Formula & Symmetry & System & Method & Result & experiment \\
\hline
TaPtS4 & P2/m & - & r2SCAN+rVV10 & density 6.973 g/cm³; mean distance to the nearest neighbour 2.425 Å; lattice constant a 5.693 Å; lattice constant b 3.512 Å; lattice constant c 6.006 Å; β of the conventional cell 90.31 ° & - \\
FeGe2 & I4/mcm & +3% uniaxial strain along [100] & DFT (PBEsol) & spin polarisation near the Fermi level -19.18 %; largest spin moment on one atom 1.237 μB; energy relative to the unstrained cell 10.24 meV/atom; uniaxial stress, positive in tension 7.825 GPa & unstrained FeGe2 (tetragonal Al2Cu type, I4/mcm): ordered moment = 1.2 μB (for Fe) \\
tetragonal CdZnHfSe$_4$ & No. 82 & - & DFT (r2SCAN) & hole mass (harmonic mean over directions) 1.199 m_e & - \\
triclinic C$_{12}$H$_8$N$_2$Te$_4$ & No. 2 & under 2 GPa & r2SCAN+D3(BJ) & longest distance from Te to its first shell of neighbours 2.056 Å; change in volume -8.189 % & - \\
tetragonal ordered Pb$_3$Si$_{0.5}$Ge$_{0.5}$O & No. 123 & - & DFT (PBEsol) & shear modulus (Hill average) 22.22 GPa; Young's modulus (Hill average) 59.68 GPa; elastic constant C11 114.4 GPa; elastic constant C12 38.84 GPa; elastic constant C13 37.41 GPa; elastic constant C33 112.8 GPa & - \\
tetragonal BaLaCoRuO$_6$ & No. 82 & - & DFT (r2SCAN) & density of states within about 0.2 eV of the Fermi level 0.249 states/eV per atom; spin polarisation near the Fermi level -99.94 %; largest spin moment on one atom 2.750 μB & - \\
Nb4VB6 & Cmmm & - & PET-OMat-S (machine-learned potential) & volume 10.6 Å³/atom & - \\
LaFI2 & R3m & - & HSE06+D3 & calculated band gap 3.77 eV & - \\